ordered Li₀.₅Na₀.₅AgSe (P-3m1) was studied in MS-PBEl, where its me* equals 0.07 m0.

Measurements on unstrained Al2O3 (corundum, R-3c) find a highest zone-centre phonon of 751 cm⁻¹ (ceramic, Raman backscattering). Within DFT-PBEsol, theta-Al₂O₃ (+1.6% uniaxial strain along [100]) (remark: without LO-TO splitting) is found to have a top zone-centre optical mode of 820 1/cm.

Within PBEsol on HSE06 bands with spin–orbit coupling, InIrZrMg (F-43m) (-1.5% biaxial strain in the (001) plane) is found to have a one-third of the trace of the electron mobility tensor at 300 K of 40.73 cm² V⁻¹ s⁻¹, a mean electron mobility in the plane of strain at 300 K of 43.41 cm² V⁻¹ s⁻¹, an electron drift mobility at 300 K, perpendicular to the strain plane of 35.35 cm² V⁻¹ s⁻¹, an isotropically averaged hole mobility (T = 300 K) of 99.42 cm² V⁻¹ s⁻¹, a hole mobility at 300 K averaged over directions in the strained plane of 105.2 cm² V⁻¹ s⁻¹ and a hole mobility perpendicular to the strained plane at 300 K of 87.95 cm² V⁻¹ s⁻¹.

Within MACE-MPA-0 (machine-learned potential), CsSeO₄ (P-1) is found to have a minimum optical phonon frequency ω_min at the Γ point (imaginary modes negative) of 25.27 1/cm.

Sr2PtZn (Amm2) was studied in DFT-PBEsol, where its room-temperature resistivity equals 19.7 uOhm cm.

SrHfNb2O8 (C2/m) was studied in HSE12s+SOC (remark: doubtful), where its reciprocal of the direction-averaged inverse hole effective mass equals 1.966 m0.

AlB₂N₃ (I-4m2) was studied in RS-DDH, where its calculated electronic band gap equals 5.00 eV.

Within DFT-HSE06, LaBr₂I (Cmcm) (remark: doubtful: it relaxed to a cell whose proportions differ from the given one's by over 8%) is found to have a me* of 1.31 m0.

Within PET-OMAD-S (machine-learned potential), AlSc₄YN₆ (P-3m1) is found to have a compression modulus of 197 GPa.

LiCsGeF₆ (P312) was studied in r²SCAN+D3(BJ)-ATM, where its minimum optical phonon frequency ω_min at the Γ point (imaginary modes negative) equals 51.36 1/cm, its average high-frequency dielectric constant equals 1.943, its mean long-wavelength refractive index equals 1.394 and its linear birefringence (e-ray index minus o-ray index) equals 0.012.

Li2AuInCl6 (R3) was studied in DFT-r2SCAN, where its me* equals 0.50 m0.

Within PET-OMAD-S+D3(BJ) (machine-learned potential), AlLaSb₂S₆ (R3m) is found to have a compression modulus of 47 GPa.

ScRbCs₂F₆ (Fm-3m) was studied in vdW-DF-cx, where its average volume per atom equals 20.1 Å³/atom.

Ga₂Rh₃La (P6/mmm) was studied in DFT-r2SCAN, where its ħω_p (directional average) equals 5.360 eV, its intraband plasma frequency ωp (E ∥ ab) equals 3.376 eV, its intraband plasma energy for polarisation parallel to the c axis equals 7.962 eV, its bulk resistivity × MFP, directional mean equals 11.33 10⁻¹⁶ Ω m², its product of resistivity and electron mean free path in the ab plane equals 23.99 10⁻¹⁶ Ω m² and its bulk resistivity × MFP, c direction equals 5.515 10⁻¹⁶ Ω m².

Within DFT-PBEsol, AlZn₂La₃Mg₃ (P-62m) is found to have a formation energy per atom of -0.24 eV atom⁻¹.

Within revPBE0, ZnLi₂GeTe₄ (I-42m) is found to have a calculated electronic band gap of 1.94 eV.

Within DFT (LDA), Ti₃S₂Se₃Te (P3m1) is found to have a density of states N(E) averaged over approximately EF ± 0.2 eV of 0.385 states/eV per atom.

Si5C (Cm) was studied in N12, where its density of states N(E) averaged over approximately EF ± 0.4 eV equals 0.114 states/eV per atom.

Within SevenNet-l3i5 (machine-learned potential), W₂HfC₃ (P-3m1) (remark: without LO-TO splitting) is found to have a top zone-centre optical mode of 611 1/cm.

Within DFT-r2SCAN, Hf3Co6Al2In (Immm) is found to have a mean separation ⟨d⟩ between indium and its 8 closest neighbors of 2.686 Å.

Within DFT (LDA), PtTiS₂Se₂ (P3m1) is found to have an average volume per atom of 18.9 Å³/atom.

MoSrF₆ (C2/m) (+1.5% biaxial strain in the (100) plane) was studied in DFT-PBEsol, where its average volume per atom equals 14.5 Å³/atom.

Within DFT-PBEsol, W2Mo2SiGe7 (I4mm) is found to have a density of states N(E) averaged over approximately EF ± 0.4 eV of 0.245 states/eV per atom, a polycrystalline shear modulus in the Voigt-Reuss-Hill approximation of 151.4 GPa, an aggregate Young's modulus Y (VRH) of 358.9 GPa, an ω_max(Γ) of the simulation cell of 341.5 1/cm, an enthalpy of mixing ΔH_mix from the P4/mmm end members WMoGe₄ and WMoSi₄ of 11.74 meV/atom and a VRH Poisson's ratio of 0.186.

Experiment gives SiO2 (P3121) a volume of 12.56 Å³/atom (diffraction). SiO₂ (Ibam) was studied in rMS-RPBEl, where its average volume per atom equals 14.4 Å³/atom.